## trigonal MoW2NbTe8 (space group P3m1, No. 156), Sc_W (site 1 of 2), 1 in 6
r²SCAN+SOC results
average DOS within approximately ±0.4 eV of the Fermi level: 0.419 states/eV per atom

## cubic CoSiGe (space group F-43m, No. 216)
r²SCAN results
average DOS within approximately ±0.4 eV of the Fermi level: 0.363 states/eV per atom
energy of mixing ΔE_mix (reference states: CoSi2 and CoGe2, both in space group Fm-3m): 48.22 meV/atom

## tetragonal In4Mg9 (space group I4/m, No. 87), V_Mg^{×} (site 1 of 3), 39-atom cell
r²SCAN+SOC results
average DOS within approximately ±0.4 eV of the Fermi level: 0.372 states/eV per atom

## ScHfN2 (space group P4/mmm), Bi substituting for Hf, 1 in 8
rMS-RPBEl results
average DOS within approximately ±0.4 eV of the Fermi level: 0.208 states/eV per atom

## monoclinic NbSi3C4 (space group Pm, No. 6)
GGA-PBEsol results
average DOS within approximately ±0.4 eV of the Fermi level: 0.218 states/eV per atom

## Ti2MnIr2NiAl2 (space group P-4m2), neutral Mn-on-Ir antisite (site 2 of 2), 32-atom cell
vdW-DF-cx results
average DOS within approximately ±0.4 eV of the Fermi level: 0.546 states/eV per atom
spin polarisation near the Fermi level: -19.53 %
total spin magnetic moment of the cell: 1.63 Bohr magnetons
largest on-site spin moment: 1.012 Bohr magnetons

## Fe3Ge (space group Fm-3m)
WC results
average DOS within approximately ±0.4 eV of the Fermi level: 0.910 states/eV per atom
spin polarisation near the Fermi level: -10.61 %
largest on-site spin moment: 2.486 Bohr magnetons
lab value: Fe3Ge (Pm-3m): ordered moment 2.2 μB (for Fe, by magnetisation measurements)

## AlB2-type CrB2, Al_Cr, 25% Al
optPBE-vdW results
average DOS within approximately ±0.4 eV of the Fermi level: 0.477 states/eV per atom
spin polarisation near the Fermi level: 26.85 %
total spin magnetic moment of the cell: 3.791 Bohr magnetons
largest on-site spin moment: 1.291 Bohr magnetons

## orthorhombic BiIn3Ag2 (space group Fmm2, No. 42), Bi_In^{×} (next to 4 Ag, 3 Bi and 8 In), 36-atom cell
GGA-PBEsol results
average DOS within approximately ±0.4 eV of the Fermi level: 0.406 states/eV per atom

## Ta3RhCo8 (space group P2/m), Ti substituting for Ta (next to 10 Co and 2 Rh), 1 in 6
HSE results
average DOS within approximately ±0.4 eV of the Fermi level: 0.321 states/eV per atom

## trigonal Mo2NbTaC2 (space group P3m1, No. 156), Sc_Ta, 1 in 4
r²SCAN results
average DOS within approximately ±0.4 eV of the Fermi level: 0.377 states/eV per atom

## cubic Ir7Ti4Ge6 (space group Im-3m, No. 229), Ge_Ir^{×} (6-fold site), 34-atom cell
DFT-LDA results
average DOS within approximately ±0.4 eV of the Fermi level: 0.799 states/eV per atom

## TiNiAl2 (space group P3m1), Zn substituting for Ni, 1 in 9
HSE results
average DOS within approximately ±0.4 eV of the Fermi level: 0.494 states/eV per atom

## tetragonal WTa2ZrC4 (space group I-4m2, No. 119)
r²SCAN results
average DOS within approximately ±0.4 eV of the Fermi level: 0.349 states/eV per atom

## monoclinic PdTi4S8 (space group C2/m, No. 12), P_S (site 1 of 3), 1 in 16
r²SCAN results
average DOS within approximately ±0.4 eV of the Fermi level: 0.332 states/eV per atom

## Mn2NbS6, free-standing 2D crystal
HSE results
average DOS within approximately ±0.4 eV of the Fermi level: 0.199 states/eV per atom
spin polarisation near the Fermi level: 86.51 %
largest on-site spin moment: 3.634 Bohr magnetons

## tetragonal InAg3Mg4 (space group P4/mmm, No. 123)
r²SCAN results
average DOS within approximately ±0.4 eV of the Fermi level: 0.254 states/eV per atom

## BaPtPdIn2 (space group P4/nmm), neutral Pd vacancy, 30-atom cell
r²SCAN results
average DOS within approximately ±0.4 eV of the Fermi level: 0.542 states/eV per atom

## tetragonal Nb3Si2 (space group P4/mbm, No. 127), Ni_Nb (6-fold site), 1 in 18
GGA-PBEsol results
average DOS within approximately ±0.4 eV of the Fermi level: 0.519 states/eV per atom

## monoclinic RhNb (space group P2/m, No. 10), Pt_Rh (site 2 of 2), 1 in 12
mBEEF results
average DOS within approximately ±0.4 eV of the Fermi level: 0.909 states/eV per atom

## tetragonal Ag6Rh2ScMg7 (space group I4mm, No. 107)
GGA-PBEsol results
average DOS within approximately ±0.4 eV of the Fermi level: 0.333 states/eV per atom
energy of mixing ΔE_mix (reference states: Sc4RhAg3 and Mg4RhAg3, both in space group P4/mmm): -29.75 meV/atom

## LiAgCu16 (space group C2/m)
HSE results
average DOS within approximately ±0.4 eV of the Fermi level: 0.227 states/eV per atom
energy of mixing ΔE_mix (reference states: LiCu8 and AgCu8, both in space group I4/mmm): 0.917 meV/atom

## CaSi2 (space group I41/amd), Sr substituting for Ca, 1 in 18
DFT-LDA results
average DOS within approximately ±0.4 eV of the Fermi level: 0.289 states/eV per atom

## tetragonal Ru4NbTa3 (space group P4/mmm, No. 123)
r²SCAN results
average DOS within approximately ±0.4 eV of the Fermi level: 0.769 states/eV per atom

## hexagonal FeBa3N3 (space group P6_3/m, No. 176)
SCAN+rVV10 results
average DOS within approximately ±0.4 eV of the Fermi level: 0.150 states/eV per atom
largest on-site spin moment: 1.684 Bohr magnetons

## tetragonal GaTi2 (space group I4/mmm, No. 139), Si_Ga, 1 in 9
BEEF-vdW results
average DOS within approximately ±0.4 eV of the Fermi level: 0.895 states/eV per atom

## trigonal MoHfN (space group P3m1, No. 156)
TPSS results
average DOS within approximately ±0.4 eV of the Fermi level: 0.357 states/eV per atom

## Sc5As4S (space group I4/m), P substituting for As, 1 in 16
r²SCAN results
average DOS within approximately ±0.4 eV of the Fermi level: 0.235 states/eV per atom

## hexagonal Sn2IrZr6 (space group P-62m, No. 189), As_Sn, 1 in 6
GGA-PBEsol results
average DOS within approximately ±0.4 eV of the Fermi level: 0.956 states/eV per atom

## orthorhombic CuCa2O3 (space group Immm, No. 71)
HSE12s results
average DOS within approximately ±0.4 eV of the Fermi level: 0.097 states/eV per atom

## tetragonal Y2MgCa (space group P4mm, No. 99)
GGA-PBEsol results
average DOS within approximately ±0.4 eV of the Fermi level: 1.271 states/eV per atom

## tetragonal Nb5Se4 (space group I4/m, No. 87), Cl_Se, 1 in 12
DFT-LDA results
average DOS within approximately ±0.4 eV of the Fermi level: 0.567 states/eV per atom